Calculated properties

trigonal TaSi2Ge3 [P3m1, no. 156] was studied in PBE, where its volume equals 22.9 Å³/atom.

tetragonal Cs2SnICl5 [I4mm, no. 107] (ε_biax = +3% in the (100) plane) was studied in PET-MAD-S 1.6 (machine-learned potential), where its energy relative to the unstrained cell equals 3.916 meV/atom and its mean in-plane stress, positive in tension equals 0.584 GPa.

RuCoNi2Si8 [P4mm] was studied in PET-OMat-S (machine-learned potential), where its bulk modulus equals 151 GPa.

Within MS2, W3MoTe8 [Pm] (remark: doubtful: it includes the strain energy of another functional's geometry) is found to have an energy of formation of -0.17 eV/atom.

tetragonal IrZrP2 [P4/nmm, no. 129] was studied in PBE, where its lowest optical phonon at the zone centre (negative if imaginary) equals 55.41 cm⁻¹.

Measurements on NaNO3 (R-3c) find a density of 2.26 g/cm³ (293 to 298 K). Within PBE, rhombohedral NaNO3 [R3m, no. 160] is found to have a density of 2.187 g/cm³, a mean distance to the nearest neighbour of 1.520 Å, a lattice constant a of 5.133 Å, a lattice constant c of 8.486 Å and a mean distance from the Na site to its 9 nearest neighbours of 2.674 Å.

In the lab, unstrained ZnSe (zincblende, F-43m) shows a band gap of 2.7 eV (298 K). Within r2SCAN, ZnSe [P63mc] (on the lattice of ZnS) is found to have a calculated smallest direct gap of 2.597 eV.

monoclinic Ni5Se8 [C2/m, no. 12] was studied in PET-OMat-S (machine-learned potential), where its energy of formation equals -0.28 eV/atom.

Within PBE, rhombohedral SrCaNCl [R3m, no. 160] (ε_biax = +2.4% in the (0001) plane) is found to have a lattice constant a of 3.874 Å, a lattice constant c of 20.40 Å, a density of 3.328 g/cm³, a mean distance to the nearest neighbour of 2.678 Å, a shortest distance from N to its first shell of neighbours of 2.534 Å and a longest distance from N to its first shell of neighbours of 2.616 Å.

trigonal Ag2CuSn [P3m1, no. 156] was studied in r2SCAN, where its volume equals 18.1 Å³/atom.

In experiments on ZrV2 (Fd-3m), the volume is 17.09 Å³/atom (diffraction). Within PBE, C15 ZrV2 [Fd-3m, no. 227] is found to have a volume of 16.6 Å³/atom.

Within PBE+U, rhombohedral VCr3O6 [R3, no. 146] is found to have an energy of formation of -2.40 eV/atom.

Within WC, cubic LiCNi3 [Pm-3m, no. 221] is found to have a net moment of 0.00 μB/atom.

famatinite-type Cu3SbSe4 was studied in PBEsol, where its density of states within about 0.2 eV of the Fermi level equals 0.325 states/eV per atom.

Within optB88-vdW, cubic SnC [F-43m, no. 216] (in the unit cell of TiC) is found to have a mean electron mass of 0.29 m_e.

tetragonal TiVNi2Al [P42/mnm, no. 136] was studied in PBE, where its volume equals 13.4 Å³/atom.